Simulation summary

Task: estimate the WC result for Pt8Ni (I4/mmm).
Answer: density of states within about 0.2 eV of the Fermi level 1.598 states/eV per atom, spin polarisation near the Fermi level -29.65 % and largest spin moment on one atom 0.841 μB

Q: What does LDA give for Pb3Mg3S2Se4 (P-3m1, no. 164)?
A: The volume is 23 Å³/atom.

Q: What does HSE06 give for ordered Cs0.5Rb0.5Ag3Te2 (C2/m, no. 12) (+1.6% [001] uniaxial strain, lateral dimensions fixed)?
A: The mean distance to the nearest neighbour is 2.880 Å, the shortest distance from Ag to its first shell of neighbours is 2.668 Å and the longest distance from Ag to its first shell of neighbours is 3.145 Å.

Q: What does HSE06 give for Sr2UZnO6 (Fm-3m, no. 225)?
A: The calculated smallest direct gap is 3.596 eV.

Q: What does HSE06 give for Pt5Ag3 (Amm2, no. 38) ((001)-plane biaxial strain: +1%)?
A: The calculated band gap is 0.0 eV.

Task: estimate the PET-OMat-S+D3(BJ) (machine-learned potential) result for K2GeBr6 (I4/m).
Answer: energy of formation -1.4 eV/atom

Task: estimate the PET-OMat-S (machine-learned potential) result for YCuZnIn2 (I4mm).
Answer: lowest optical phonon at the zone centre (negative if imaginary) 70.50 cm⁻¹

Q: What does r2SCAN give for Hf3WCo2Ge3 (Amm2, no. 38)?
A: The volume is 16 Å³/atom.

Task: estimate the PBEsol result for CdAl2B6 (P6/mmm, no. 191).
Answer: energy of formation 0.2 eV/atom

Q: What does GLLB-SC give for ordered Ga0.875Al0.125Te0.25Se0.75 (P3m1, no. 156)?
A: The hole mass (harmonic mean over directions) is 0.365 m_e.

Q: What does HSEsol give for CI3F3Ge (C2/m, no. 12) (at the lattice parameters of CI3F3Si)?
A: The calculated band gap is 2.5 eV.

Task: estimate the r2SCAN+D3(BJ) result for CaS2C2O6Cl6 (R-3, no. 148) (remark: doubtful: it includes the strain energy of another functional's geometry).
Answer: energy of formation -1.2 eV/atom

Q: What does LDA give for Ti5CN4 (R-3m, no. 166)?
A: The volume is 9 Å³/atom.

Q: What does PBEsol give for aluminum titanate (Al2TiO5) (Pnnm, no. 58) ((010)-plane biaxial strain: +2%)?
A: The mean electron mass is 2.12 m_e.

Q: What does HSE06 give for Fe5Pt4Ni (Pmmm, no. 47) ((001)-plane biaxial strain: +3.6%)?
A: The density of states within about 0.2 eV of the Fermi level is 0.395 states/eV per atom, the spin polarisation near the Fermi level is -49.49 % and the largest spin moment on one atom is 3.522 μB.

Q: What does PBEsol give for Na2NiH4 (I4/mmm, no. 139)?
A: The volume is 10 Å³/atom.

In the lab, C38H40Cl6N6O2S2 (P-1) at ambient pressure shows a volume of 11.05 Å³/atom (173 K, diffraction).
Q: What does rVV10 give for C38H40Cl6N6O2S2 (P-1) (at 2 GPa)?
A: The volume is 10 Å³/atom.

Q: What does HSE06 give for InBiO4 (Cmcm, no. 63) (at the lattice parameters of InVO4)?
A: The mean distance to the nearest neighbour is 1.991 Å and the mean distance from the Bi site to its 4 nearest neighbours is 1.975 Å.

Task: estimate the r2SCAN result for HfMoNb (P4/nmm).
Answer: lattice constant a 3.280 Å, lattice constant c 10.25 Å, density 11.06 g/cm³, mean distance to the nearest neighbour 2.791 Å and shortest distance from Mo to another atom 2.768 Å

Q: What does GW (G0W0 from PBEsol) give for RbHg2InTe4 (I222)?
A: The calculated smallest direct gap is 2.190 eV.

Q: What does PBEsol+DMFT give for Hf3Ta2CrN6 (P3m1, no. 156)?
A: The calculated band gap is 0.0 eV.

Task: estimate the PBEsol result for KLuTe2 (R-3m, no. 166).
Answer: energy of formation -1.3 eV/atom

Q: What does rVV10 give for C2H12Ga2N2 (P21/c, no. 14) (external pressure of 0.5 GPa)?
A: The volume is 9 Å³/atom.

Q: What does HSE06+D3(BJ) give for NbSn2S6 (R-3, no. 148)?
A: The calculated band gap is 0.0 eV.

Q: What does HSE06 give for Li2NiO2 (P-3m1) (spins parallel)?
A: The net moment is 0.4 μB/atom.

Task: estimate the GAM result for Zn10SeSTe8 (C222) (remark: doubtful: it includes the strain energy of another functional's geometry).
Answer: energy of formation -0.3 eV/atom

Task: estimate the MS1 result for Ga2AlB2As5 (P1, no. 1) (remark: doubtful: it includes the strain energy of another functional's geometry).
Answer: energy relative to the Cm order with 42% unlike pairs -2.255 meV/atom

Task: estimate the HSE06 result for Ti7Ru (I4/mmm, no. 139).
Answer: density of states within about 0.2 eV of the Fermi level 1.125 states/eV per atom

Q: What does rVV10 give for GeH3BCl5NSi (P21/m, no. 11) (external pressure of 2 GPa)?
A: The mean electron mass is 1.92 m_e.

Q: What does r2SCAN+D3(BJ) give for C2F6Hg2O6S2 (P-1, no. 2) (external pressure of 1.5 GPa) (remark: doubtful)?
A: The mean electron mass is 6.38 m_e.

Q: What does r2SCAN give for Mg2SbPO6 (Cmcm, no. 63)?
A: The calculated band gap is 3.8 eV.

Q: What does mTASK give for C6H4ClNO (P21, no. 4)?
A: The calculated band gap is 1.4 eV.